crystal & space group & system & theory & remark & result & measured \\
\hline
NiCu$_2$Pt & P4/mmm, tetragonal & - & DFT (PBEsol) & - & volume 12.1 Å³/atom & - \\
Ti$_4$PdHg & P4/mmm, tetragonal & using the Zr$_4$PdHg cell parameters & DFT (r2SCAN) & without LO-TO splitting & highest zone-center phonon frequency 224 cm-1 & - \\
geikielite (magnesium titanate) & R$\bar{3}$, rhombohedral & ε$_{biax}$ = +3% in the (11$\bar{2}$0) plane, all other strains zero & hybrid DFT (HSE06) & - & calculated band gap 5.11 eV & unstrained MgTiO3 (geikielite, R-3): band gap = 3.7 eV \\
La$_2$PdIrMg$_4$ & Amm2, orthorhombic & - & HSE12+SOC & - & volume 23.4 Å³/atom & - \\
EuMg$_6$In$_2$ & P4/mmm, tetragonal & - & DFT (PBEsol) & - & net magnetic moment 0.76 μB/atom & - \\
rhombohedral BaBiO3 & R-3 & +1.12% shear strain between [1-100] and [0001] & PET-OMAD-S (machine-learned potential) & doubtful: the cells may differ in a second way, such as a distortion that only some of them made, so their differences needn't come from the stated change & energy relative to the unstrained cell -0.478 meV/atom; shear stress 0.274 GPa & - \\
perovskite strontium ferrate(IV) & - & (110) in-plane biaxial strain of -1.5% & DFT (r2SCAN) & without LO-TO splitting & highest zone-center phonon frequency 579 cm-1 & unstrained SrFeO3 (cubic perovskite, Pm-3m): highest zone-centre phonon = 559 cm⁻¹ (300 K, far-infrared ellipsometry) \\
FeCoPt$_2$Ni$_4$ & C222, orthorhombic & - & hybrid DFT (HSE06) & - & net magnetic moment 1.24 μB/atom & - \\
ilmenite-type MnNiO$_3$ & - & - & DFT (r2SCAN) & - & net magnetic moment 0.20 μB/atom & saturation moment per atom = 0.152 μB (0 K) \\
TiV4AlC2 & P-6m2 & - & MACE-MPA-0 (machine-learned potential) & - & volume 12.4 Å³/atom & - \\
BaAu2Te2 & I4/mmm & - & revTPSS & - & volume 27.6 Å³/atom & - \\
Cu$_2$CaSiS$_4$ & I$\bar{4}$2m, tetragonal & - & PET-OMAD-S (machine-learned potential) & - & volume 19.0 Å³/atom & - \\